Computed values

Within HSE06 hybrid DFT, CsBaHgBi (space group F-43m) (lattice parameters set to RbBaHgBi values) is found to have a calculated lowest direct bandgap of 1.361 eV and a m$_h$* (harmonic average over directions) of 0.326 m_e.

Within HSE06 hybrid DFT, GaAlPAs (space group Pmm2) ((001)-plane biaxial strain: -2%) is found to have a calculated lowest direct bandgap of 2.212 eV.

C$_{10}$H$_6$S$_2$ (space group P-1) (pressurized to 2 GPa) was studied in r2SCAN meta-GGA, where its calculated lowest direct bandgap equals 2.354 eV.

Within vdW-DF-cx, Ge$_6$SSe$_4$Te (space group Cm) (pressurized to 1.5 GPa) is found to have a calculated lowest direct bandgap of 0.387 eV.

Lu3CuSiSe7 (space group P63) (on the lattice of La3CuSiSe7) was studied in HSE06 hybrid DFT, where its calculated lowest direct bandgap equals 2.775 eV.

Within HSE06 hybrid DFT, Ca$_3$MgTe$_4$O$_{16}$ (space group C2) is found to have a calculated lowest direct bandgap of 3.558 eV.

Within HSE06 hybrid DFT, Cs2UO2Cl4 (space group C2/m) is found to have a calculated lowest direct bandgap of 4.208 eV.

MgHg$_3$S$_2$Se$_2$ (space group R3m) (lattice parameters set to MgCd$_3$S$_2$Se$_2$ values) was studied in HSE06 hybrid DFT, where its calculated lowest direct bandgap equals 0.484 eV.

Within DD-r²SCANH, AuBSe$_2$ (space group I-42d) is found to have a calculated lowest direct bandgap of 1.518 eV and a median energy of optical excitations of 4.846 eV.

Within HSE06 hybrid DFT, Ba$_3$AsClBr$_2$ (space group P4/mmm) is found to have a calculated lowest direct bandgap of 1.588 eV and a m$_h$* (harmonic average over directions) of 0.371 m_e.

Within DFT-LDA, BaSrInSbO$_6$ (space group F-43m) is found to have a calculated lowest direct bandgap of 1.042 eV.

ordered Hf$_{0.75}$Zr$_{0.25}$O$_2$ (space group P-4m2) ((110)-plane biaxial strain: -1%) was studied in GW (G0W0 from PBE), where its calculated lowest direct bandgap equals 6.035 eV.

Within DFT (PBEsol), Be2Sn2P3Sb (space group C2) is found to have a calculated lowest direct bandgap of 0.414 eV.

Within HSE06 hybrid DFT, FeSeO (space group P2$_1$/c) (pressurized to 5 GPa) is found to have a calculated lowest direct bandgap of 2.996 eV.

Within MS1, LuBrClI (space group P-1) (on the lattice of LaBrClI) is found to have a calculated lowest direct bandgap of 3.118 eV.

Within DFT (PBEsol), pyrochlore La$_2$Zr$_2$O$_7$ ((001)-plane biaxial strain: +2%) is found to have a calculated lowest direct bandgap of 3.739 eV.

Within HSE06 hybrid DFT, Ba$_2$BiSbO$_2$Te$_3$ (space group Cm) is found to have a calculated lowest direct bandgap of 1.469 eV.

Within HSE06+D3(BJ), C$_{14}$H$_{22}$Cl$_2$Cu$_2$N$_4$O$_2$ (space group P-1) (pressurized to 4 GPa) is found to have a calculated lowest direct bandgap of 1.460 eV.

ZrSn$_2$S$_4$Se$_2$ (space group Cm) ([010] axis strained uniaxially by +2.4%) was studied in HSE06+D3, where its calculated lowest direct bandgap equals 1.761 eV, its E(ε) − E(0) equals 5.066 meV per atom and its σ (uniaxial, tension positive) equals 2.582 GPa.

Pt$_3$NiS$_8$ (space group R-3m) ((10-10)-plane biaxial strain: +2.4%) was studied in HSE06+D3, where its calculated lowest direct bandgap equals 1.153 eV, its E(ε) − E(0) equals 6.715 meV per atom and its direction-averaged in-plane stress σ$_{ip}$ (positive for tension) equals 2.362 GPa.

Within r2SCAN meta-GGA, Pb6Mg2TeSSe6 (space group I4mm, #107) is found to have a calculated lowest direct bandgap of 0.510 eV.

Within HSE06 hybrid DFT, TiAsO$_4$F (space group C2/m) is found to have a calculated lowest direct bandgap of 4.929 eV.

In$_3$GaTeS$_3$ (space group Pm) was studied in HSE06 hybrid DFT, where its calculated lowest direct bandgap equals 2.008 eV.

Ga6PAs5 (space group C2) (+3% uniaxial strain along [100], other dimensions held) was studied in GLLB-SC, where its calculated lowest direct bandgap equals 0.810 eV.

Within TASK, O (space group C2/m) (pressurized to 6 GPa) is found to have a calculated lowest direct bandgap of 1.234 eV.

Within HSE06+D3, GeH2ClI (space group Pna21) is found to have a calculated lowest direct bandgap of 4.707 eV.

Within MS-PBEl, Bi2Ge3O9 (space group P63/m) (+1.5% biaxial strain in the (0001) plane) is found to have a calculated lowest direct bandgap of 3.401 eV.

Ag$_2$AlH$_5$ (space group P4/mmm) (lattice parameters set to Na$_2$AlH$_5$ values) was studied in HSE06 hybrid DFT, where its calculated lowest direct bandgap equals 0.861 eV.

BiSeBr (space group P6$_3$mc) was studied in vdW-DF3-opt2, where its calculated lowest direct bandgap equals 1.254 eV. Experimentally, BiSeBr (Pnma) has a smallest direct gap of 1.54 eV (film, room-temperature photoluminescence peak).

AgVF$_6$ (space group R-3) was studied in HSE06 hybrid DFT, where its calculated lowest direct bandgap equals 2.165 eV.

Within HSE06@PBE, LaSeF (space group P6$_3$/mmc) ((0001)-plane biaxial strain: +1%) is found to have a calculated lowest direct bandgap of 2.768 eV. When unstrained LaSeF (P63/mmc) is measured, the band gap is 2.81 eV (powder, diffuse reflectance).

Within HSE06 hybrid DFT, modified spinel Zn$_2$SiO$_4$ ((001)-plane biaxial strain: +3%) is found to have a calculated lowest direct bandgap of 4.279 eV, an E(ε) − E(0) of 13.15 meV per atom and a direction-averaged in-plane stress σ$_{ip}$ (positive for tension) of 6.629 GPa. Experiment gives unstrained Zn2SiO4 (willemite, R-3) a band gap of 5.4 eV.